formula; space group; system; theory; remark; IP [eV]; experiment
thallium tantalum fluoride TlTaF6; Fm-3m; (001) surface, 9.4 Å film; DFT (PBEsol); -; 8.45; -
beryllium copper gallium selenide BeCuGaSe3; Cm; (010) surface, 3.8 Å film; hybrid DFT (HSE06); -; 6.01; -
SnSe; P21/m; sheet, 4 layers; DFT (PBEsol); doubtful: the cells may differ in a second way, such as a distortion that only some of them made, so their differences needn't come from the stated change; 4.27; SnSe (orthorhombic (GeS-type, Pnma)): ionisation energy = 4.92 eV ((100) face, XPS secondary cut-off)
AgS2Sb; P2/c; (100) surface, 9.8 Å film; DFT-LDA; -; 5.42; -
GaSe2; -; S substituting for Se (2-fold site) in a sheet, 1 in 48; DFT (PBEsol); -; 4.77; -
F4Fr5H; I4/m; (001) surface, 9.2 Å film; hybrid DFT (HSE06); -; 3.78; -
zinc selenide ZnSe; Pmmn; (010) surface, 12.3 Å film; DFT-LDA; -; 5.75; ZnSe (F-43m): ionisation energy = 6.82 eV (vacuum-cleaved surface)
Lu2ZrO5; -; (001) film, about 11 Å thick (on the ordered crystal's own axes); MS1; -; 4.61; -
Pb5S4Se2Sn; P-3m1; (10-10) surface, 10.9 Å film; DFT (r2SCAN); -; 4.84; -
BiSb3Se4Te2; Cm; 2D sheet, 2 layers; HLE17; doubtful; 6.83; -
alpha-UO3; P-3m1; (10-10) surface, 13.0 Å film; PBEsol+U; -; 7.33; -
indium gallium aluminum phosphide InGaAlP3; Cc; (010) surface, 17.8 Å film; v2-sregTM; -; 5.47; -
AsF5ORb2; I4mm; (100) surface, 5.9 Å film; r²SCAN+D3(BJ); -; 6.46; -
magnesium hafnium arsenide MgHfAs2; R3m; (11-20) surface, 3.8 Å film; DFT (PBEsol); -; 4.93; -
calcium platinum phosphide CaPtP; Pmc2_1; (110) surface, 3.8 Å film; DFT (PBEsol); -; 2.66; -
AsClSe; -; neutral chlorine-site vacancy in a sheet, 36-atom cell; hybrid DFT (HSE06); doubtful; 5.49; -
Nb3VN4; P3m1; (11-20) surface, 4.7 Å film; hybrid DFT (HSE06); -; 3.70; -
VS2; Cmce; sheet, 2 layers; r²SCAN+D3(BJ); -; 5.90; -
vanadium aluminum oxide VAlO3; P2_1/m; (110) surface, 10.4 Å film; DFT (r2SCAN); not the ground state; 4.95; -
MoSeTe3W; -; 2D sheet; PBE0@PBE; doubtful; 5.24; -
scandium gallium aluminum oxide ScGa2AlO6; C2/c; (001) surface, 10.3 Å film; DFT-LDA; -; 6.84; -
GaAlS3; -; sheet; DFT (r2SCAN); -; 7.07; -
AtCoO6Pb; P312; (11-20) surface, 7.8 Å film; hybrid DFT (HSE06); -; 6.94; -
sodium phosphide NaP; P2_12_12_1; (001) surface, 5.0 Å film; TASK; -; 2.30; -
CrAsTe; Pca21; (100) surface, 12.6 Å film; DFT (r2SCAN); -; 5.08; -
MoS2Se2W; P2/m; 2D sheet, 1 layer; rVV10; doubtful; 6.04; -
CdAs2; P21/c; (100) surface, 9.6 Å film; HSE12s; -; 4.54; -
F3OV; Cmc2_1; 2D sheet, 2 layers; r²SCAN+D3(BJ); -; 10.33; -
Zn2ZrF8; C2/m; (001) surface, 4.3 Å film; WC; -; 8.15; -
GePb4Te5; I4; (110) surface, 14.2 Å film; vdW-DF2; -; 4.88; -
gold aluminum sulfide AuAlS2; P4_2/m; (101) surface, 16.7 Å film; PBEsol+D3(BJ); -; 6.29; -
Li2HCl; R-3m; (11-20) surface, 11.6 Å film; DFT (PBEsol); -; 5.34; -